According to HSE06+D3, C15 HfZn2 (Fd-3m) has a characteristic Debye temperature Θ of 374 K. When HfZn2 (Fd-3m) is measured, the Debye temperature is 289 K (calorimetric, low-temperature thermal measurement).
At the SCAN level, alpha-K2Hg3Sn2S8 shows a unit-cell edge length a of 19.679 Å, a unit cell dimension b of 10.048 Å and a lattice constant c of 8.518 Å. Measurements on it find a = 19.563, b = 9.853, c = 8.467 Å (single crystal, single-crystal X-ray diffraction, on the paper's own axes).
According to r2SCAN0, NaCl-type RbI has a calculated band gap of 5.84 eV. Measurements on RbI (Fm-3m) find a band gap of 6.1 eV (rocksalt).
According to r2SCAN+D4, Heusler Pd2HfAl has a v_L of 4.36 km/s, a speed of sound (shear) of 1.48 km/s and a characteristic Debye temperature Θ of 198 K. As measured, it has a Debye temperature of 177 K (cubic Heusler, calorimetric, heat capacity).
At the optB86b-vdW level, half-Heusler ZrCoSb (F-43m) shows a v_L of 5.55 km/s, a speed of sound (shear) of 3.15 km/s and a characteristic Debye temperature Θ of 393 K. Experimentally, it has a longitudinal speed of sound of 5.54 km/s (give or take 0.39, at room temperature, by ultrasonic pulse-echo, on a polycrystal), a transverse speed of sound of 3.144 km/s (half-Heusler, ceramic) and a Debye temperature of 392 K (polycrystal, from elastic constants, from speeds of sound).
At the vdW-DF-cx level, Rb2CuVS4 (Fddd) shows a unit-cell edge length a of 5.395 Å, a unit cell dimension b of 13.188 Å and a lattice constant c of 23.197 Å. Experimentally, it has a = 5.448, b = 13.31, c = 23.431 Å (293 K, diffraction, on the paper's own axes).
At the r2SCAN0 level, KCu3S2 (C2/m) shows an average volume per atom of 18.0 Å^3/atom. Measurements on it find a volume of 18.23 Å³/atom (diffraction).
At the PET-OMat, Reuss's bound at 300 K, on a structure that the potential relaxed and DFT didn't level, hexagonal InN shows a K_0 of 115 GPa. Measurements on it find a bulk modulus of 125.5 GPa (powder, x-ray diffraction in a diamond-anvil cell).
At the AFQMC level, KBH4 (P42/nmc) (on the r2SCAN structure) shows an atomization energy per atom of 3.16 eV per atom.
At the HSE06, corrected for spin-orbit coupling level, K3SbS4 (Cmc21) shows an E_form of -0.98 eV per atom.
At the SCAN level, Cr3B4 (Immm) shows an average volume per atom of 8.2 Å^3/atom. In the lab, it shows a volume of 8.20 Å³/atom (diffraction).
According to r²SCAN, orthorhombic Ag2CrO4 has an atomization energy per atom of 4.11 eV per atom.
At the B3LYP level, eta′-Cu6Sn5 shows an E_form of 0.09 eV per atom. Measurements on it find a formation enthalpy of -77.4 kJ/mol (η', 298 K).
According to GGA-PBE, Na2In2GeSe6 (Cc) has an E_form of -0.69 eV per atom.
At the r2SCAN+U+rVV10 level, MoBr3 (Pmmn) shows an E_form of -0.86 eV per atom. Experiment gives MoBr3 (phase not stated) a formation enthalpy of -0.736 eV/atom (298 K).
According to r2SCAN+D3, CoP3 (Im-3) has a unit-cell edge length a of 7.651 Å. In the lab, it shows a = 7.707 Å.